Computed values

| Compound | Symmetry | Case | Theory | Remark | Average volume per atom [Å³/atom] | observed |
|---|---|---|---|---|---|---|
| trigonal SbAlPAs | P3m1 | - | MACE-MPA-0 (machine-learned potential) | doubtful: it relaxed to a cell whose proportions differ from the given one's by over 8% | 30.1 | - |
| Al3As2Sb | P3m1 | - | WC | - | 24.9 | - |
| CdZnSi2O6 | R3 | - | GGA-PBEsol | - | 9.8 | - |
| tetragonal niobium dioxide | I4_1/amd | - | LDA | - | 11.4 | NbO2 (I41/a): volume 11.68 Å³/atom (diffraction) |
| rhombohedral GeSb2S4 | R3m | pressure: 6 GPa | LDA | - | 19.6 | - |
| ferroelectric lithium tantalate | R3c | under uniaxial strain of +1.5% in the [11-20] direction | GGA-PBEsol | - | 10.6 | unstrained LiTaO3 (R3c): volume 10.56 Å³/atom (diffraction) |
| α-ThSi2-type strontium disilicide | - | -3% equibiaxial strain in (110) | RPBE | - | 22.8 | unstrained SrSi2 (I41/amd): volume 22.63 Å³/atom (diffraction) |
| hexagonal boron phosphide | P6_3/mmc | - | rev-vdW-DF2 | - | 16.0 | BP (F-43m): volume 11.77 Å³/atom (diffraction) |
| rhombohedral WSnLi2O6 | R3 | - | LAK | - | 10.5 | - |
| PdTe2 | P-3m1 | at 2 GPa | r²SCAN | - | 24.2 | PdTe2 (P-3m1) at ambient pressure: volume 23.90 Å³/atom (113 K, diffraction) |
| trigonal ordered Hf0.5Ti0.5S2 | P-3m1 | -2% equibiaxial strain in (0001) | r²SCAN+D3(BJ) | - | 20.0 | - |
| SnSSe | P2/m | +3% uniaxial strain along [001] | PBE+D3(BJ) | - | 24.4 | - |
| tetragonal ordered CdS0.25Se0.75 | P4/mmm | - | vdW-DF-C09 | - | 21.7 | - |
| trigonal AlCrTiC | P3m1 | pressure: 2 GPa | GGA-PBEsol | - | 12.0 | - |
| Sr2BN2Br | R-3m | - | revPBE+D3(BJ) | - | 21.4 | - |
| orthorhombic PdSr2O3 | Immm | under uniaxial strain of +1% in the [001] direction | GGA-PBEsol | - | 14.9 | unstrained PdSr2O3 (Immm): volume 15.10 Å³/atom (diffraction) |
| cubic SrMoO3 | Pm-3m | - | GGA-PBE | - | 12.9 | - |
| cubic KCsO | F-43m | -0.8% equibiaxial strain in (111) | PBE+D3(BJ) | - | 25.8 | - |
| trigonal InCoNaF6 | P321 | - | PBE+U | - | 13.6 | - |
| monoclinic MoWS2Se2 | Cm | +0.75% equibiaxial strain in (100) | r²SCAN+D3(BJ) | - | 19.5 | - |
| InN | F-43m | -3% biaxial strain in the (001) plane | r²SCAN | - | 15.3 | unstrained InN (P63mc): volume 15.39 Å³/atom (diffraction) |
| monoclinic ordered Si0.25Ge1.75Mo | Pm | -0.5% equibiaxial strain in (001) | GGA-PBEsol | - | 15.1 | - |
| Heusler Pd2LiGe | Fm-3m | - | GGA-PBE | - | 14.1 | - |
| rhombohedral Hf2CSi | R-3m | pressure: 4 GPa | optB88-vdW | - | 15.3 | - |
| hexagonal NbTa2N3 | P-62m | - | GGA-PBEsol | - | 11.2 | - |
| tetragonal NaInO | P4/mmm | -2.4% equibiaxial strain in (001) | PBE+rVV10L | - | 16.4 | - |
| orthorhombic TaHfSi | Pnma | - | GGA-PBE | - | 17.8 | - |
| orthorhombic H2HgSnO4 | Pmc2_1 | +2% equibiaxial strain in (001) | GGA-PBEsol | - | 11.2 | - |
| orthorhombic NiFeB2 | Pmc2_1 | under uniaxial strain of +1.6% in the [010] direction | GGA-PBEsol | - | 7.7 | - |
| tetragonal Nb2Zr2HfN5 | I4mm | pressure: 5 GPa | BLYP | - | 11.8 | - |
| tetragonal CoSbO4 | I-4m2 | +0.8% equibiaxial strain in (100) | SevenNet-l3i5 (machine-learned potential) | - | 12.5 | - |
| trigonal PtSnVSe6 | P3m1 | - | rev-vdW-DF2 | - | 22.5 | - |